Calculated properties

Calculations on a nanosheet of Pt3S3Te2Se (-1% equibiaxial in-plane strain) with r2SCAN+rVV10 yield a calculated Eg^dir of 1.303 eV.
Calculations on hexagonal Y5Sb3 [#193] (under uniaxial strain of +1% in the [1-100] direction) with PBEsol yield an atomic volume of 26.7 Å³/atom.
With r2SCAN, we obtain for ZnSnPAs [I212121] a mh* (harmonic average over directions) of 0.124 m_e.
With WC, we obtain for cubic Cu3Sn4O12 [#204] (remark: doubtful: it includes the strain energy of another functional's geometry) an E_form of -1.22 eV per atom.
Calculations on monoclinic Ge3Si [#8] (shear strain of +2.25% between the [001] and [010] directions) with HSE06@PBE yield a calculated bandgap energy of 0.64 eV.
Calculations on trigonal NbSiC2 [#156] (biaxial ε∥ = +2.4%, (11-20) plane) with PET-OMat-S (machine-learned potential) yield an E_strain of 17.13 meV/atom and an average in-plane stress (σxx + σyy)/2 (tensile > 0) of 9.101 GPa.
Calculations on tetragonal TaMoCo6 [#123] (biaxial ε∥ = +1.5%, (001) plane) with EAM (force field) yield an E_strain of 1.122 meV/atom and an average in-plane stress (σxx + σyy)/2 (tensile > 0) of 0.837 GPa.
Calculations on TiGeO4 [Cmmm] with PBE+U yield an atomic volume of 10.3 Å³/atom.
Calculations on 2H-CuInO2 with LDA yield a calculated Eg^dir of 0.774 eV.
With r2SCAN, we obtain for cubic double perovskite Ba2BiTaO6 a calculated bandgap energy of 3.01 eV. In experiments on Ba2BiTaO6 (R-3), the band gap is 3.2 eV (film, 40 nm, optical absorption).
With PBE, we obtain for rhombohedral SrZrPt2Bi2 [#160] (+2.25% (0001) biaxial strain, out-of-plane dimension fixed) a density of states within about 0.2 eV of the Fermi energy of 0.177 states/eV per atom, an E_strain of 14.39 meV/atom and an average in-plane stress (σxx + σyy)/2 (tensile > 0) of 3.650 GPa.
With LAK, we obtain for tetragonal HfGeSi2O8 [#119] (biaxial ε∥ = -2%, (001) plane) a mh* (harmonic average over directions) of 1.841 m_e.
With r2SCAN, we obtain for cubic LiH [#225] (under uniaxial strain of +3% in the [110] direction) (remark: without LO-TO splitting) a top zone-centre optical mode of 651 cm^-1. As measured, unstrained LiH (Fm-3m) has a highest zone-centre phonon of 590.4 cm⁻¹ (zone-centre TO phonon).
With PBE, we obtain for monoclinic PdNi3GeSi3 [#6] (at a pressure of 8 GPa) a cell length a of 5.306 Å, a b-axis lattice constant of 3.335 Å, a c of 5.758 Å, a ρ of 7.163 g/cm3, an average nearest-neighbor distance of 2.314 Å and a d_min(Pd–first shell) of 2.353 Å.
Calculations on trigonal MgBe2P2 [#164] (ε = -2.4% along [11-20], all other strain components zero) with HSE06@PBE yield a calculated Eg^dir of 3.299 eV.
Calculations on orthorhombic BaSr2Ti3O9 [#65] with revPBE (remark: doubtful) yield a mh* (harmonic average over directions) of 1.179 m_e.
With r2SCAN, we obtain for cubic HfCu [#221] an atomic volume of 16.6 Å³/atom.
Calculations on orthorhombic RbKCo2F8 [#59] with r2SCAN yield a maximum local spin moment of 3.190 Bohr magnetons.
With r2SCAN, we obtain for tetragonal LiFeF4 [#141] (remark: not the ground state) a maximum local spin moment of 4.263 Bohr magnetons.
With EAM (force field), we obtain for CoPdNi [P3m1] (-3% biaxial strain in the (11-20) plane) an E_strain of 19.04 meV/atom and an average in-plane stress (σxx + σyy)/2 (tensile > 0) of -8.151 GPa.
With PBE, we obtain for orthorhombic SnSiO4 [#30] (shear strain of +1.12% between the [001] and [010] directions) an E_strain of 0.118 meV/atom and a shearing stress of 0.311 GPa.
With PBE, we obtain for MnFeAs [P-62m] (+0.75% biaxial strain in the (10-10) plane) an atomic volume of 13.1 Å³/atom. Experiment gives unstrained MnFeAs (P-62m) a volume of 13.38 Å³/atom (diffraction).
Calculations on Al4Te2SeS [P3m1] with PET-OMat-S+D3(BJ) (machine-learned potential) yield an E_form of -0.47 eV per atom.
With PBEsol, we obtain for PtNiGeSi [Pm] (at 7.5 GPa) an atomic volume of 13.4 Å³/atom.
With CHGNet 0.3.0 (machine-learned potential), we obtain for orthorhombic Ti2GeO6 [#21] (under uniaxial strain of +2.4% in the [100] direction) an atomic volume of 19.3 Å³/atom.
Calculations on Ni2CuSn [R3m] with PBE (remark: doubtful: it includes the strain energy of another functional's geometry) yield an E_form of -0.03 eV per atom.
Calculations on monoclinic PbSnSSe [#6] (biaxial ε∥ = -1%, (001) plane) with rev-vdW-DF2 yield an atomic volume of 26.5 Å³/atom.
Calculations on orthorhombic SiGe [#40] (shear strain of +3% between the [001] and [010] directions) with LDA yield a calculated bandgap energy of 0.27 eV. As measured, Si0.5Ge0.5 (alloy, amorphous) has an optical gap of 1.45 eV (film, hydrogenated a-Si,Ge:H, about 50 at.% Ge, glow discharge, Tauc plot).
With PBE, we obtain for HfTiO4 [Pc] (+3.6% uniaxial strain along [010]) (remark: doubtful: the result may have an error that comes from the set-up or the analysis) a longest O–X distance (X = first-shell neighbor) of 2.202 Å.
With MACE-MPA-0 (machine-learned potential), we obtain for monoclinic Y2ZrSiO7 [#8] an E_form of -3.45 eV per atom.
With PET-OMat-S (machine-learned potential), we obtain for tetragonal La2RuAlO6 [#123] (remark: without LO-TO splitting) a top zone-centre optical mode of 767 cm^-1.
Calculations on trigonal Sn7Ge3Pb2 [#156] with PBE yield a ρ of 5.899 g/cm3, an average nearest-neighbor distance of 2.760 Å, a cell length a of 4.582 Å, a c of 22.66 Å and a mean distance between the Pb site and its first-shell neighbors of 2.865 Å.